Computed values

At the r²SCAN level, Fe7Ni [P2/m, No. 10] shows a DOS within ~0.2 eV of EF of 0.523 states/eV per atom, a spin polarization ratio near the Fermi energy of -51.76 % and a largest atomic spin magnetic moment of 2.724 μB.
At the HSEsol level, Ru3RhCo6 [P3m1] (+1.5% uniaxial strain along [1-100]) (remark: doubtful) shows a magnetic moment per atom of 1.48 μB/atom.
At the r²SCAN level, ScGa3Al3N7 [Cm] (-4.5% uniaxial strain along [010], other dimensions held) (remark: doubtful) shows an electron effective mass m* of 0.32 m0.
When SrO2 (I4/mmm) at ambient pressure is measured, the volume is 13.76 Å³/atom (diffraction). At the rMS-RPBEl level, SrO2 [Pnma, No. 62] (at 10 GPa) shows a mean atomic volume of 13.4 Å³ per atom.
At the HSE06+D3(BJ) level, Hf3Zr2Se7Te3 [P3m1, No. 156] (remark: doubtful: it includes the strain energy of another functional's geometry) shows a ΔEf of -1.36 eV/atom.
At the r²SCAN level, NiPtCo6 [P4/nmm, No. 129] (on the lattice of NiPtCu6) shows a mean nearest-neighbour (NN) spacing of 2.521 Å and a Co-site bond length averaged over the 12 nearest neighbours of 2.561 Å.
At the HSE03 level, Cr2NiAg [P4/mmm, No. 123] (on the lattice of Cr2NiCu) shows a calculated band gap of 0.00 eV.
In the lab, NiCN2 (P63/mmc) shows a volume of 9.98 Å³/atom (293 K, diffraction). According to r²SCAN, NiCN2 [Cmcm, No. 63] has a mean atomic volume of 9.8 Å³ per atom.
According to ωB97X, Ca2USb2O10 [C2/m, No. 12] has a calculated band gap of 9.47 eV.
At the r²SCAN level, Ta2CrGe3C6 [P3m1, No. 156] (on the lattice of Ta2TiGe3C6) shows a B0 of 166 GPa.
According to r²SCAN, Rh3Sn4 [R-3m] has a mean atomic volume of 18.9 Å³ per atom.
According to PET-OMat-S (machine-learned potential), AgGaS2 [P3m1] (+3% uniaxial strain along [11-20]) has a strain energy Es of -1.728 meV atom⁻¹ and an axial stress under uniaxial loading (tensile positive) of 0.302 GPa.
At the HISS level, Mn6Te5S [R3, No. 146] (+1.6% uniaxial strain along [11-20]) shows a calculated band gap of 1.96 eV.
According to PET-OMat-S (machine-learned potential), Pd3Pt3Al8 [P2/m, No. 10] has a Voigt–Reuss–Hill shear modulus of 34.49 GPa, a Young's modulus (Voigt–Reuss–Hill average) of 92.68 GPa, a Hill-averaged Poisson ratio of 0.344, a longitudinal sound velocity vl (polycrystalline) of 4.255 km s⁻¹, an isotropic aggregate VS of 2.078 km s⁻¹ and a Debye temperature ΘD from the average sound velocity of 272.2 K.
According to r²SCAN, LiGeBiSe3 [P3m1] has an elastic constant C13 of 20.51 GPa, an elastic constant C33 of 52.38 GPa, an elastic constant C44 of 7.55 GPa, a Hill-averaged Poisson ratio of 0.321, a longitudinal sound velocity vl (polycrystalline) of 3.143 km s⁻¹ and an isotropic aggregate VS of 1.615 km s⁻¹.
According to SCAN+rVV10, cubic perovskite NaTaO3 (remark: doubtful) has a harmonic mean of the directional hole effective masses of 1.579 m0.
According to r2SCAN+D3(BJ), AlGaSe2Te [R3m] (at 8 GPa) has a cell parameter a of 3.633 Å, a c of 53.49 Å, a mass per unit volume of 6.229 g/cm³, a mean nearest-neighbour (NN) spacing of 2.547 Å and an Al-site bond length averaged over the 6 nearest neighbours of 2.593 Å.
According to PET-OMat-S (machine-learned potential), VCuIn2 [P4/mmm] has a ΔEf of 0.16 eV/atom.
According to GGA-PBEsol, Ru2NiGe2 [I4mm] has a ΔEf of -0.16 eV/atom.
According to HSE, Cs3Rb3Bi2 [P3m1] (+0.8% biaxial strain in the (0001) plane) has a calculated minimum direct energy gap of 0.433 eV, a strain energy Es of 0.532 meV atom⁻¹ and an average in-plane stress (tensile positive) of 0.188 GPa.
According to GGA-PBEsol, Cu5Co7 [P3m1, No. 156] (on the lattice of Rh5Co7) has a magnetic moment per atom of 0.94 μB/atom.
According to PBEsol+D3, InSnO3 [P-31m] (-2.4% biaxial strain in the (0001) plane, other dimensions held) has a strain energy Es of 13.95 meV atom⁻¹ and an average in-plane stress (tensile positive) of -5.738 GPa.
At the GGA-PBEsol level, PdSiTe [Pca21, No. 29] shows a mean atomic volume of 19.6 Å³ per atom.
According to DFT-LDA, CuSnSb2 [I-42d, No. 122] (+1.5% biaxial strain in the (001) plane, other dimensions held) has a DOS within ~0.2 eV of EF of 0.535 states/eV per atom.